First-principles data

Al2CuZr2 (P4/mbm, no. 127) by DFT-PBEsol => volume 17.7 Å³/atom
Ta2GaC MAX phase (P63/mmc), -1.2% biaxial strain in the (0001) plane by DFT-HSE06 => volume 14.0 Å³/atom
HgMg3S2SeTe (Cm, no. 8) by PBEsol+D3(BJ) => volume 26.0 Å³/atom
PdGeS2Se (C2/m, no. 12) by r²SCAN+rVV10 => volume 22.4 Å³/atom
Mg5Sr (P6/mmm, no. 191) by DFT-PBEsol => volume 27.3 Å³/atom
FeCo2Si (Fm-3m, no. 225), -2.4% uniaxial strain along [001] by HSEsol => volume 10.7 Å³/atom
rock-salt SrS (Fm-3m) by optB88-vdW => volume 27.5 Å³/atom [lab value: volume 27.27 Å³/atom (diffraction)]
SiC (I212121, no. 24), +0.5% biaxial strain in the (001) plane by non-SCC DFTB (tight binding) => volume 12.2 Å³/atom [lab value: unstrained SiC (27-layer polytype, R3m): volume 10.34 Å³/atom (diffraction)]
Sn2Be2PAs3 (C2, no. 5) by PET-OMAD-S (machine-learned potential) => volume 21.3 Å³/atom
NiRh2V (P4/mmm, no. 123) by DFT-HSE06 => volume 12.5 Å³/atom
Ag8Re (I4/mmm, no. 139) by vdW-DF2 => volume 19.7 Å³/atom
Pb5Se4Te (R-3m, no. 166), at 4 GPa by DFT-r2SCAN => volume 28.4 Å³/atom
bcc Al by DFT-r2SCAN => volume 16.2 Å³/atom [lab value: Al (Fm-3m): volume 16.60 Å³/atom (diffraction)]
Au2Nb (P6/mmm, no. 191) by MS-PBEl => volume 16.9 Å³/atom [lab value: volume 16.69 Å³/atom (diffraction)]
Mg2Cd5Te7 (Imm2) by DFT-r2SCAN => volume 34.8 Å³/atom
ZrTiPd (I4mm) by PET-OMat-S (machine-learned potential) => volume 18.2 Å³/atom